Calculated properties

compound; space group; case; theory; remark; atomic volume [Å^3/atom]; experiment
SrHg4Ge3; P4/mmm, No. 123; -; HSE12s+SOC; -; 24.3; -
La2YMn4Sn4; Immm; at 4 GPa; HISS; not the ground state; 23.7; -
Mg2Ni; I4/mcm, No. 140; -; PET-OMat-S (machine-learned potential); -; 17.1; Mg2Ni (P6222): volume = 17.25 Å³/atom (diffraction)
Mg2AlSbN4; Pmn21, No. 31; -0.75% uniaxial strain along [001]; PBEsol; -; 12.5; -
NbPt3S3Se5; P3m1, No. 156; +2.25% uniaxial strain along [0001]; rVV10; -; 21.8; -
ordered Ba0.25Sr0.5Ca0.25MgCoSn2; I4/mmm, No. 139; -; MACE-MPA-0 (machine-learned potential); -; 24.8; -
Sn2Te3; P1, No. 1; -; PBEsol; -; 30.6; -
NbRu4Al; F-43m, No. 216; -; HSE06; -; 14.9; -
ordered Ta0.5Nb0.5W0.5Mo0.5; F-43m, No. 216; -; MS2; -; 16.5; -
LiY2RuO6; P21/c, No. 14; -; r2SCAN; -; 11.3; -
V2Pt3Zn; P4/mmm; +1.6% biaxial strain in the (110) plane; PET-OMat-S (machine-learned potential); -; 14.6; -
HfNbF6; I4/mmm; -; r2SCAN; -; 17.7; -
CaZn; Pnma, No. 62; -; optPBE-vdW; -; 26.5; -
body-centered cubic Zr; -; -; vdW-DF2; -; 24.2; volume = 23.72 Å³/atom (diffraction)
Cu3N; Pm-3m; +0.8% biaxial strain in the (110) plane; PET-OMAD-S+D3(BJ) (machine-learned potential); -; 13.1; unstrained Cu3N (Pm-3m): volume = 13.87 Å³/atom (diffraction)
Fe2Pt3Mn2; C2/m, No. 12; -; HSE06; not the ground state; 14.9; -
Cs2PdF3Br; Amm2, No. 38; -; PBEsol; -; 25.6; -
SrB6; Pm-3m, No. 221; -1.5% uniaxial strain along [110]; r2SCAN; -; 10.4; -
Zr2CuAsP; P3m1, No. 156; at 7.5 GPa; PBEsol; -; 16.0; -
BeZnSiGeAs4; C2, No. 5; C2 order; SevenNet-0+D3(BJ) (machine-learned potential); -; 20.3; -
Ti2Pt3Ni3; Pmmm, No. 47; -; PET-OMat-S (machine-learned potential); -; 13.6; -
Sb4Te3; R-3m; -4.5% uniaxial strain along [11-20]; MACE-MPA-0 (machine-learned potential); -; 32.8; -
C7H8N4O; P21; -; rVV10; -; 9.2; -
SbGaSe2Te; R3m, No. 160; at 2 GPa; LDA; -; 23.7; -
Lu2SeO5; Aem2; -; r2SCAN+D3(BJ); -; 13.6; -
CdSr2O3; Immm; -; MACE-MPA-0 (machine-learned potential); -; 16.1; -
Hg2Mg5S7; I-4m2; -; r2SCAN; -; 23.6; -
tetragonal zircon BiVO4; I41/amd, No. 141; +0.75% uniaxial strain along [001]; r2SCAN; -; 14.4; unstrained BiVO4 (I41/amd): volume = 14.63 Å³/atom (diffraction)
MgSnSe2; P-6m2, No. 187; -; PET-MAD-S 1.6 (machine-learned potential); -; 29.3; -
TaO2; P21/c, No. 14; -; r2SCAN; -; 11.7; TaO2 (I41/a): volume = 11.31 Å³/atom (diffraction)
Na8SF6; R-3; -; PET-MAD-S 1.6+D3(BJ) (machine-learned potential); -; 15.0; -
Pd2In3; P-3m1, No. 164; -; r2SCAN; -; 20.1; -